First-principles data

With r2SCAN, we obtain for Li2Gd2InSn (P-4m2) a largest local moment of 7.22 μ_B, a volume magnetization μ0M of 0.00 T, an abs((N_↑ − N_↓)/(N_↑ + N_↓)) at EF of 0.0 % and a min(E_non-FM) − EFM of -26.2 meV per magnetic atom.

With r2SCAN+U, we obtain for Sr2NiOsO6 (I4/m) a largest local moment of 1.74 μ_B, a volume magnetization μ0M of 0.38 T, an abs((N_↑ − N_↓)/(N_↑ + N_↓)) at EF of 100 % and a min(E_non-FM) − EFM of 21 meV per magnetic atom.

With r2SCAN+U, we obtain for Ni₃O₄ (Pbam) a largest local moment of 1.62 μ_B, a volume magnetization μ0M of 0.00 T and a min(E_non-FM) − EFM of -24 meV per magnetic atom.

With r2SCAN+U, we obtain for Ac₂CuFeO₆ (R3̄) a largest local moment of 3.73 μ_B, a volume magnetization μ0M of 0.28 T and a min(E_non-FM) − EFM of 132 meV per magnetic atom.

With r2SCAN, we obtain for MnCoGa₂ (P3̄m1) a largest local moment of 3.54 μ_B, a volume magnetization μ0M of 0.00 T, an abs((N_↑ − N_↓)/(N_↑ + N_↓)) at EF of 0.0 % and a min(E_non-FM) − EFM of -11.7 meV per magnetic atom. As measured, MnCoGa2 (Fm-3m) has a saturation moment per atom of 0.335 μB (5 K, magnetometry).

Calculations on LuCoGe (Pnma) with r2SCAN yield a largest local moment of 1.12 μ_B, a volume magnetization μ0M of 0.00 T, an abs((N_↑ − N_↓)/(N_↑ + N_↓)) at EF of 0.0 % and a min(E_non-FM) − EFM of -58 meV per magnetic atom.

Calculations on EuAgSb (P6₃/mmc) with r2SCAN yield a largest local moment of 6.92 μ_B, a volume magnetization μ0M of 1.00 T, an abs((N_↑ − N_↓)/(N_↑ + N_↓)) at EF of 99 % and a min(E_non-FM) − EFM of 5 meV per magnetic atom.

With r2SCAN, we obtain for HfCrB₄ (Cmmm) a largest local moment of 1.20 μ_B, a volume magnetization μ0M of 0.00 T, an abs((N_↑ − N_↓)/(N_↑ + N_↓)) at EF of 0.0 % and a min(E_non-FM) − EFM of -14.6 meV per magnetic atom.